DFT results

potassium perchlorate (Pnma) / DFT-PBE / volume: 16 Å³ per atom [expt.: volume 14.80 Å³/atom (120 K, diffraction)]
B2 nitinol (Pm3̄m) / DFT-PBEsol / lattice constant a: 2.970 Å [expt.: a = 3.01 Å (A2, probably ordered as B2 type)]
perovskite KCuF3 (I4/mcm) / r²SCAN+D4 (remark: the highest of several in any direction; with HSE06's ε∞) / LO phonon at Γ: 570 cm⁻¹
rhombohedral bismuth(III) selenide (R3̄m) / optB88-vdW, Reuss's bound, as under hydrostatic pressure / bulk modulus: 31 GPa [expt.: bulk modulus 53 GPa (rhombohedral tetradymite, 300 K, high-pressure powder XRD)]
xenotime holmium phosphate / DFT-PBE / highest phonon at Γ with LO-TO splitting: 1139 cm⁻¹
BaH2 (Pnma) / r²SCAN+D3 / calculated least direct gap: 3.82 eV
lithium metagermanate (Cmc2₁) / optB86b-vdW / formation energy: -2.1 eV per atom
SrBi2Nb2O9 (Cmc21) / DFT-HSE06 (remark: without LO-TO splitting) / highest zone-center phonon frequency: 904 cm⁻¹
Ba2GdInSe5 (Cmc21) / PBE0 / formation energy: -1.9 eV per atom
Ru2Ge3 (P-4c2) / HSE06+D3 / volume: 14 Å³ per atom [expt.: volume 14.76 Å³/atom (diffraction)]
Al₃Ni₂Ce (P6/mmm) / revTPSS / spin moment of Ce: 0.00 μB
D022 titanium trialuminide (I4/mmm) / r²SCANh / lattice constant a: 3.812 Å / lattice constant c: 8.570 Å [expt.: a = 3.85, c = 8.59 Å (D0_22)]
Ga₄Pb₄GeS₁₂ (P4̄2₁c) / revPBE+D3 / volume: 23 Å³ per atom [expt.: volume 23.43 Å³/atom (293 K, diffraction)]
scheelite-type zirconium germanate / r²SCAN+rVV10 / cohesive energy: 6.45 eV per atom
potassium lead chloride (P2₁/c) / LAK / elastic constant C33: 40.3 GPa / elastic constant C44: 12.5 GPa / elastic constant C66: 14.5 GPa
strontianite (strontium carbonate) (Pnma) / BEEF-vdW / calculated band gap: 4.7 eV
rock-salt europium(II) sulfide (Fm3̄m) / B3LYP / electronic permittivity: 5.60 [expt.: electronic permittivity 5]
half-Heusler titanium cobalt antimonide / DFT-r2SCAN / formation energy: -0.7 eV per atom
NaCaB₅O₆(OH)₆·5H₂O (P1̄) / r²SCAN0 / isotropic shear modulus: 18.9 GPa / isotropic Young's modulus: 48.9 GPa / isotropic Poisson's ratio: 0.291 / elastic constant C11: 82.2 GPa / elastic constant C12: 18.4 GPa / elastic constant C13: 19.9 GPa
orthorhombic PtSi (Pnma) / revPBE / volume: 16 Å³ per atom [expt.: volume 14.95 Å³/atom (diffraction)]
orthorhombic gadolinium orthoferrite / DFT-PBEsol / spin moment of Gd: 6.77 μB / spin moment of Fe: 3.44 μB
rock-salt LiCl (Fm-3m), on the r2SCAN structure / r²SCAN with independent particles and r²SCAN's gap, at long wavelengths / refractive index: 1.74 / birefringence: 0.000 [expt.: refractive index 1.662 (at 589 nm, 298 K)]
claudetite (arsenic(III) oxide) / DFT-PBE / formation energy: -1.2 eV per atom [expt.: formation enthalpy -664 kJ/mol (monoclinic, 298.15 K)]
rock-salt chromium nitride / MS2 / isotropic shear modulus: 195 GPa / isotropic Young's modulus: 472 GPa / isotropic Poisson's ratio: 0.211 / elastic constant C11: 632 GPa / elastic constant C12: 92.1 GPa / elastic constant C13: 92.1 GPa [expt.: Young's modulus 400 GPa (B1-NaCl); CrN (Fm-3m): Poisson's ratio 0.22 (film), C11 540 GPa (film, X-ray diffraction strain analysis of a polycrystalline coating)]